Task: estimate the HSE06@PBE result for M'-YTaO₄ [P2/c, no. 13] (+1.5% biaxial strain in the (100) plane).
Answer: calculated band gap 5.95 eV
When YTaO4 (P2/c) is measured, the optical gap is 5.1 eV (at an unstated temperature, from absorption and luminescence, on a powder).

Q: What does PBE give for Cd2MgWO6 [I4/m] (remark: without LO-TO splitting)?
A: The maximum zone-center phonon frequency (no LO-TO splitting) is 836 1/cm.